Simulation summary

rev-vdW-DF2 run on VSn2S6 (P-3m1), +1.5% uniaxial strain along [0001] finished: calculated band gap = 0.00 eV
PBEsol+D3(BJ) run on Ga3AlP2As2 (Amm2), uniaxial [010] strain of -2.4% (remark: doubtful: it includes the strain energy of another functional's geometry) finished: E_strain = -1.673 meV/atom
PBE+D3(BJ) run on Zr2SSe3 (P3m1) finished: lowest Γ-point phonon frequency excluding acoustic modes (imaginary reported as negative) = 29.66 cm^-1
PBEsol run on MoPd2Co3Si3 (Amm2) finished: mean density of states in a window of roughly ±0.2 eV centred on EF = 0.739 states/eV per atom
SevenNet-0 (machine-learned potential) run on Cd4Hg4S7Se (Pm), (001)-plane biaxial strain: -0.5% finished: cell volume per atom = 27.0 Å3/atom
r2SCAN run on Sc3AlN4 (P4/mmm) finished: B0 = 218 GPa
PBE run on carbon dioxide (CO2) (C2/c) finished: cell volume per atom = 8.0 Å3/atom; vs lab value: CO2 (Pa-3): volume 14.82 Å³/atom (150 K, diffraction)
vdW-DF-C09 run on L11 CoPt (R-3m) finished: net spin moment = 1.06 μ_B/atom; vs lab value: CoPt (L1_0, P4/mmm): saturation moment per atom 0.95 μB (sample only partially ordered, neutron diffraction)
HSE06@PBE run on Li2Na3Ag3Se4 (Cm) finished: calculated band gap = 1.08 eV
optB88-vdW run on In2AsSb (P3m1), at 1.5 GPa finished: cell volume per atom = 32.3 Å3/atom
PBEsol run on FeGeSi (Cmmm), (001)-plane biaxial strain: -2% finished: a = 4.699 Å, b = 7.880 Å, cell length c = 8.171 Å, crystal density = 6.873 g/cm³, average distance from each atom to its closest neighbor = 2.405 Å, distance from iron to the closest atom in its first coordination shell = 2.350 Å
PBE run on K2Ni5Sn3 (I4/mmm) finished: cell volume per atom = 21.1 Å3/atom
PET-OMat-S (machine-learned potential) run on Cd2HgS2Se (P3m1) finished: C44 = 14.05 GPa
PBEsol run on YbPd2Pb2 (I4/mmm) finished: formation energy from the elements = -0.38 eV per atom
PBE run on Sm2MnPd2Sb4 (I4/mmm) (remark: 4f levels left out) finished: calculated gap between occupied and unoccupied bands at the sampled k-points (may overestimate the band gap, reported as 0 below 0.1 eV) = 0.00 eV
PBEsol run on YIn4N5 (I4/m) (remark: doubtful) finished: average ε∞ = 10.02, directionally averaged long-wavelength refractive index = 3.165
PBEsol run on TiV3O8 (P2/m), (001)-plane biaxial strain: -1.5% finished: largest V–ligand distance in the first coordination shell = 1.961 Å, out-of-plane strain ε⊥ for the (001) orientation = 1.789 %
PBEsol run on Ce2TeS (P4/mmm), (100)-plane biaxial strain: +0.5% finished: cell length c = 5.995 Å, crystal density = 6.858 g/cm³, average distance from each atom to its closest neighbor = 2.980 Å, distance from sulfur to the closest atom in its first coordination shell = 2.980 Å, largest S–ligand distance in the first coordination shell = 2.998 Å, out-of-plane strain ε⊥ for the (100) orientation = -0.376 %
PET-OMat-S (machine-learned potential) run on TaW2MoTe8 (Pmm2) (remark: doubtful: it includes the strain energy of another functional's geometry) finished: formation energy from the elements = -0.19 eV per atom
LDA run on InGe2SbS5, nanosheet (remark: doubtful) finished: CBM depth below vacuum = 4.90 eV
PET-OMat-S+D3(BJ) (machine-learned potential) run on Sn2TiGeS4Se4 (C2) (remark: doubtful: it relaxed to a cell whose proportions differ from the given one's by over 8%) finished: cell volume per atom = 26.4 Å3/atom
PBE+U run on Ca5Fe4NO13 (Pm) finished: a = 8.860 Å, b = 3.538 Å, cell length c = 9.150 Å, β (conventional cell) = 91.10 deg
PBE run on TlPbI3 (Cmcm), +3% shear strain between [001] and [100] finished: average distance from each atom to its closest neighbor = 3.307 Å, distance from iodine to the closest atom in its first coordination shell = 3.256 Å, largest I–ligand distance in the first coordination shell = 3.490 Å
HSE06 run on MnZnS2 (Cm), +0.5% biaxial strain in the (001) plane finished: calculated band gap = 2.99 eV